Compound & Symmetry & Case & Functional & Remark & Result & observed \\
\hline
Cs3ScCl6 & Fm-3m & on the lattice of Rb3ScCl6 & r2SCAN & doubtful & hole effective mass (harmonic mean over directions) 3.303 mₑ & - \\
scandium copper gallium oxide ScCu2GaO4 & P-3m1, no. 164 & - & MACE-MPA-0 (machine-learned potential) & - & cell volume per atom 12 A^3/atom & - \\
indium antimonide & - & (111) biaxial strain, ε_∥ = +2%, ε_⊥ = 0 & HSE06 & doubtful: the gap is so narrow that the bands may be crossed or inverted & calculated direct band gap 0.063 eV & unstrained InSb (F-43m): band gap = 0.17 eV (298 K) \\
copper indium tin oxide CuInSn2O6 & Pmm2, no. 25 & ε_[001] = -2.4%, uniaxial & PBEsol & - & density of states within about 0.2 eV of the Fermi energy 0.236 states/eV per atom; spin polarization near the Fermi level -67.06 %; largest single-site spin moment (m_max) 0.141 μ_B; strain energy 2.262 meV per atom; axial stress under uniaxial loading (tensile positive) -2.223 GPa & - \\
TiNb2N3 & P-3m1 & - & PBEsol & - & cell volume per atom 10 A^3/atom & - \\
LiCoF4 & P21/c & -3% uniaxial strain along [100] & r2SCAN & not the ground state & lowest ω_opt(Γ) (< 0 if imaginary) 84.72 cm-1 & - \\
PbSi4CGe4 & Imm2 & +1% biaxial strain in the (001) plane & PBE & - & cell volume per atom 21 A^3/atom & - \\
rhombohedral perovskite rubidium germanium iodide & - & biaxial ε_∥ = -3%, (10-10) plane & PBEsol & - & cell volume per atom 38 A^3/atom & unstrained RbGeI3 (Pm-3m): volume = 43.07 Å³/atom (diffraction) \\